First-principles data

r²SCAN gives BaCrO<sub>3</sub> in P6<sub>3</sub>/mmc a calculated E<sub>g</sub> of 0.00 eV.
r²SCAN predicts that tetragonal double perovskite Sr<sub>2</sub>GaSbO<sub>6</sub> has a calculated E<sub>g</sub> of 2.25 eV. Measurements on Sr2GaSbO6 (I4/m) find a band gap of 3.83 eV (B-site ordered tetragonal double perovskite, powder, 300 K, diffuse reflectance).
r²SCAN gives VIr3Ge4 in Pm a calculated E<sub>g</sub> of 0.00 eV.
HSE06 predicts that La<sub>5</sub>Pb<sub>3</sub>I in P6<sub>3</sub>/mcm has a calculated E<sub>g</sub> of 0.00 eV.
HSE06 gives Sr3Fe2TeO9 in P-3c1 a calculated E<sub>g</sub> of 4.11 eV.
HSE06 predicts that Lu<sub>2</sub>YO<sub>3</sub>F<sub>3</sub> in P-3m1 has a calculated E<sub>g</sub> of 6.72 eV.
r²SCAN+rVV10 gives tetragonal Hg2TlAsBr2 in I-42d a calculated E<sub>g</sub> of 1.26 eV.
DD-RSH-CAM with spin-orbit coupling gives Cs3SbBr6 in R-3 a calculated E<sub>g</sub> of 4.84 eV.
HSE06 gives HfSnSe<sub>3</sub> in Pnma a calculated E<sub>g</sub> of 1.34 eV.
PBE0 gives CaSiF6 in Fm-3m a calculated E<sub>g</sub> of 10.45 eV.
PBE gives V2AlB6 in Cmmm a calculated E<sub>g</sub> of 0.00 eV.
HSEsol predicts that Al<sub>2</sub>BAs<sub>3</sub> in Cmc2<sub>1</sub> has a calculated E<sub>g</sub> of 1.70 eV.
r²SCAN predicts that CaBeC in Pnma has a calculated E<sub>g</sub> of 0.51 eV.
PBE gives CuCrP<sub>2</sub>S<sub>6</sub> (CCPS) in Cc a calculated E<sub>g</sub> of 1.24 eV.
HSE06 gives LaAgSI<sub>2</sub> in R-3m a calculated E<sub>g</sub> of 3.13 eV.
r²SCAN predicts that MnFe<sub>2</sub>InO<sub>4</sub>(OH)<sub>4</sub> in P2<sub>1</sub> has a calculated E<sub>g</sub> of 0.77 eV.
DD-r²SCANH with spin-orbit coupling predicts that ZnGeN<sub>2</sub> (zinc germanium nitride) in Pmc2<sub>1</sub> has a calculated E<sub>g</sub> of 3.15 eV. Measurements on ZnGeN2 (orthorhombic, Pna21) find a band gap of 3.3 eV (direct).
HSE06 predicts that Ga2SeS2 in Imm2 has a calculated E<sub>g</sub> of 1.68 eV.
HSE06 gives chalcopyrite cadmium silicon phosphide a calculated E<sub>g</sub> of 2.00 eV. In experiments on CdSiP2 (I-42d), the band gap is 2.1 eV (single crystal).
r²SCAN+rVV10 gives Cs<sub>2</sub>SnO<sub>2</sub>S in Cmcm a calculated E<sub>g</sub> of 2.90 eV.
r²SCAN gives CmTlPb<sub>2</sub>Po<sub>4</sub> in I4/mmm a calculated E<sub>g</sub> of 0.38 eV.
r²SCAN gives C15b HfNi<sub>5</sub> a calculated E<sub>g</sub> of 0.00 eV.
HSE06 predicts that SrBe2WO6 in I41/a has a calculated E<sub>g</sub> of 4.81 eV.
r²SCAN+D4 predicts that (C2H4O)2(Cl2) in P-1 has a calculated E<sub>g</sub> of 3.20 eV.
HSE06 gives ReAlSi in P4/nmm a calculated E<sub>g</sub> of 1.02 eV.
HSE06 predicts that Cs<sub>2</sub>Se (caesium selenide) in Pbca has a calculated E<sub>g</sub> of 2.65 eV.
PBE predicts that Ti<sub>4</sub>SiC<sub>3</sub> MAX phase has a calculated E<sub>g</sub> of 0.00 eV.
r²SCAN gives LaNiAs in P213 a calculated E<sub>g</sub> of 0.00 eV.
an optimally tuned hybrid gives Li2TiN2 in C2/c a calculated E<sub>g</sub> of 1.96 eV.
DD-r²SCANH with spin-orbit coupling gives CsAuS2 in P2/c a calculated E<sub>g</sub> of 2.58 eV.
HSE06 predicts that ordered TlAgTe<sub>0.5</sub>S<sub>0.5</sub> in Pm has a calculated E<sub>g</sub> of 0.77 eV.
HSE06 predicts that Cs2Li2Al3Cl13 in P1 has a calculated E<sub>g</sub> of 6.67 eV.